Computed values

| Formula | Space group | Case | Method | Remark | Calculated band gap [eV] | expt. |
|---|---|---|---|---|---|---|
| MgRb2CsI5 | Immm, orthorhombic | - | DFT (PBEsol) | - | 3.0 | - |
| Cs2Li2MgZnS4 | C222 | - | TASK | - | 4.8 | - |
| wurtzite InSb | - | - | PBE0 | - | 1.0 | InSb (ZnS type, F-43m): band gap = 0.17 eV (298 K) |
| Li2KF3 | Immm, orthorhombic | - | HISS | - | 10.7 | - |
| Ga4PNAs2 | Pm, monoclinic | - | DFT (r2SCAN) | - | 0.0 | - |
| Pt4GeSi | P4/mmm, tetragonal | - | hybrid DFT (HSE06) | - | 0.0 | - |
| SrCO3 | R3m, rhombohedral | - | hybrid DFT (HSE06) | - | 6.3 | - |
| IrMoZrHf | F-43m, cubic | - | hybrid DFT (HSE06) | - | 0.0 | - |
| LiSrAs | P-6m2, hexagonal | - | hybrid DFT (HSE06) | - | 1.2 | - |
| cubic V3Si | - | -1% uniaxial strain along [110] | DFT (LDA) | - | 0.0 | unstrained V3Si (Pm-3n): band gap = 0 eV (a metal, no gap) |
| Mg4RbSb3 | P4/mmm, tetragonal | - | hybrid DFT (HSE06) | - | 1.4 | - |
| Zn2Cu4SiGeSe5S3 | P1, triclinic | - | DFT (LDA) | - | 0.3 | - |
| AuBGeO4 | I-4, tetragonal | on the lattice of AgBGeO4 | MS2 | - | 0.5 | - |
| SnHgSr | P6_3mc, hexagonal | - | rev-vdW-DF2 | - | 0.0 | - |
| ZnCuPdLa | R3m, rhombohedral | -3.6% biaxial strain in the (11-20) plane, other dimensions held | HISS | - | 0.0 | - |
| W3V2Ta | Amm2, orthorhombic | on the lattice of TaNb2W3 | hybrid DFT (HSE06) | - | 0.0 | - |
| Cu2NiSiO4 | P2/m | +0.8% uniaxial strain along [001] | GW (G₀W₀@HSE06) | - | 3.4 | - |
| Al2SbAs | P4/mmm | - | DFT (LDA) | - | 0.0 | - |
| ScSCl | P-6m2 | - | LAK | - | 1.8 | - |
| YLaO3 | R32 | - | DD-RSH-CAM | - | 6.6 | - |
| Mo2TaN3 | R32, rhombohedral | - | PBEsol+DMFT | - | 0.0 | - |
| YNa2Ba | P4/mmm, tetragonal | - | HSE03 | doubtful: it relaxed to a cell whose proportions differ from the given one's by over 8% | 0.0 | - |
| CaCdAg4 | F-43m | - | WC | - | 0.0 | - |
| Zn2Cu2CaBa | P-3m1, trigonal | on the lattice of BaCaAg2Zn2 | hybrid DFT (HSE06) | - | 0.0 | - |
| monoclinic WNiO4 | - | -3% biaxial strain in the (100) plane | DFT (PBEsol) | not the ground state | 0.3 | unstrained WNiO4 (monoclinic wolframite, P2/c): band gap = 3.0 eV (powder, 300 K, optical absorption) |
| Ag3ScAs2O8 | C2/m, monoclinic | +1% uniaxial strain along [010] | DFT (r2SCAN) | doubtful: two programs disagree under PBEsol | 1.4 | - |
| PtCoMoTa | P-1, triclinic | - | HISS | - | 0.0 | - |
| BeAg2GeS4 | I-4 | - | DFT (LDA) | - | 1.3 | - |
| RuIr | Pmma, orthorhombic | - | DFT (r2SCAN) | - | 0.0 | - |
| Mo4TeSSe6 | Cm | - | HSE06+D3(BJ) | doubtful: the k-points may have missed a band edge, or a crossing of bands | 1.1 | - |
| InZn2MgCa | I-4m2, tetragonal | - | HSE03 | - | 0.0 | - |
| zinc-blende MgSe | - | - | HSE03 | - | 3.4 | band gap = 4.0 eV (zincblende) |